Calculated properties

Calculations on Al2SbP in P-6m2 with LDA yield a ⟨vF⟩ of 5.583 10⁵ m/s. Calculations on InAl3P4 in Pm (at 1.5 GPa) with GGA-PBEsol yield a mh* (harmonic average over directions) of 0.374 m₀. When CoSi2 (Fm-3m) is measured, the volume is 12.87 Å³/atom (diffraction). With PW91, we obtain for CoSi2 in I4/mmm a cell volume per atom of 12 Å³ per atom. Calculations on InSb in Cmcm with r²SCAN yield a density of electronic states g(E) within roughly 0.4 eV on either side of the Fermi level of 0.377 states/eV per atom and an energy difference ΔE with respect to the P4/mmm phase of -211.5 meV atom⁻¹. With HSE06@PBE, we obtain for a free-standing 2D crystal of Al2BN3 (ε_biax = -1% in plane) a computed minimum direct band gap of 4.428 eV. Calculations on Zr6FeTeS in P-6 with PET-OMat-S (machine-learned potential) yield a cell volume per atom of 20 Å³ per atom. With GGA-PBE, we obtain for Sc4TiMn24 in I-43m a net magnetic moment μ of 0.2 Bohr magnetons per atom. Calculations on La2GaAl2As in Imm2 (+2.4% biaxial strain parallel to (001)) with GGA-PBE yield a cell volume per atom of 25 Å³ per atom. Calculations on HgZn3Se2Te2 in Pmm2 (+1.5% uniaxial strain along [100]) with PBE0@PBE yield a computed minimum direct band gap of 1.966 eV. When Cu (Fm-3m) is measured, the transverse speed of sound is 2.27 km/s (298 K) and the Debye temperature is 343 K (calorimetric, low temperature). Calculations on Cu in Fm-3m with GGA-PBE yield an aggregate shear-wave velocity VS of 2.395 km s⁻¹ and a Debye temperature (elastic) of 349.9 K. Calculations on GeSb2Se4 in R3m with r²SCAN+rVV10 yield a ρ of 5.784 g/cm3, a mean nearest-neighbour distance of 2.766 Å, a cell parameter a of 3.985 Å, a c of 39.58 Å and an average first-shell bond length around the Se site of 2.892 Å. Calculations on Al3AsSb2 in Imm2 with r²SCAN yield a cell parameter a of 4.251 Å, a lattice parameter b of 12.76 Å, a c of 6.010 Å, a ρ of 4.069 g/cm3 and a mean nearest-neighbour distance of 2.538 Å. Experimentally, unstrained TiO2 (anatase, I41/amd) has an electron mass of 1 m_e (smallest effective mass, slightly oxygen-deficient). Calculations on TiO2-II in Pbcn (+1% uniaxial strain along [010]) with GGA-PBEsol yield an electron effective mass m* of 1.93 m₀. Calculations on MnFe2 in Fmmm with PW91 yield a cell volume per atom of 11 Å³ per atom. With mBJ, we obtain for Al5PAs2Sb2 in Cm an electron effective mass m* of 0.41 m₀. Calculations on a free-standing 2D crystal of GeSe with RPBE (remark: doubtful: it relaxed to a cell whose proportions differ from the given one's by over 8%) yield a lowest Γ-point phonon frequency excluding acoustic modes (imaginary reported as negative) of 69.25 1/cm. Calculations on MgAl2SiO6 in P-3m1 with LDA (VWN) yield a mh* (harmonic average over directions) of 1.260 m₀. Calculations on Y3LuO6 in R3 with HSE yield a computed minimum direct band gap of 6.088 eV. Calculations on Zr2Co2In in P4/mbm (uniaxially strained by +3% along [100]) with GGA-PBEsol (remark: doubtful: the k-mesh, or the interpolation on it, may be too coarse) yield a density of electronic states g(E) within roughly 0.2 eV on either side of the Fermi level of 0.895 states/eV per atom. With MACE-MPA-0 (machine-learned potential), we obtain for Zr6FeTe2 in P-62m a cell volume per atom of 21 Å³ per atom. Calculations on HInO2 in Pmn21 (uniaxially strained by -3% along [001]) with GGA-PBEsol (remark: doubtful) yield a mh* (harmonic average over directions) of 1.068 m₀. In experiments on unstrained SiC (P3m1), the volume is 10.34 Å³/atom (diffraction). With GGA-PBEsol, we obtain for 21R-SiC (uniaxially strained by -1% along [1-100]) a cell volume per atom of 10 Å³ per atom. Calculations on Sr2PbSnO6 in Fm-3m with LDA yield a cell volume per atom of 14 Å³ per atom. With PBE0@PBE, we obtain for In2AlP2As in P3m1 (constrained to the Ga2AlP2As lattice) a computed E_gap of 2.1 eV. With PBE+U, we obtain for Gd6Cu16Ge7 in Fm-3m a ΔEf of -0.3 eV atom⁻¹. Calculations on SiPdGe in P4/nmm with GGA-PBE yield a cell volume per atom of 17 Å³ per atom. As measured, FeSe2 (Pnnm) has a band gap of 0.9 eV. With LDA, we obtain for dzharkenite (FeSe2) a computed E_gap of 0.0 eV. Calculations on HfZrO4 in Pc (+1% strain along the [001] axis, no transverse cell relaxation) with GGA-PBE yield a mh* (harmonic average over directions) of 1.892 m₀, a strain energy per atom of 0.917 meV atom⁻¹ and a uniaxial tensile stress (negative in compression) of 2.955 GPa. Calculations on HgPbSTe in P3m1 with LDA yield a density of electronic states g(E) within roughly 0.2 eV on either side of the Fermi level of 0.040 states/eV per atom. Calculations on β-Ti3Au (+0.8% biaxial strain parallel to (001)) with PET-MAD-S 1.6 (machine-learned potential) (remark: without LO-TO splitting) yield a highest optical phonon frequency at Γ of 297 1/cm. With PET-OMat-S (machine-learned potential), we obtain for sudburyite (PdSb) in P63/mmc (P63/mmc symmetry prior to optimization) a ΔEf of -0.4 eV atom⁻¹. With GGA-PBEsol, we obtain for Ru3Co3Ni in R3m (+3% strain along the [0001] axis, no transverse cell relaxation) a density of electronic states g(E) within roughly 0.2 eV on either side of the Fermi level of 1.452 states/eV per atom, a spin polarization near the Fermi level of -23.49 %, a maximum atom-resolved spin moment of 1.534 Bohr magnetons, a strain energy per atom of 14.35 meV atom⁻¹ and a uniaxial tensile stress (negative in compression) of 12.77 GPa.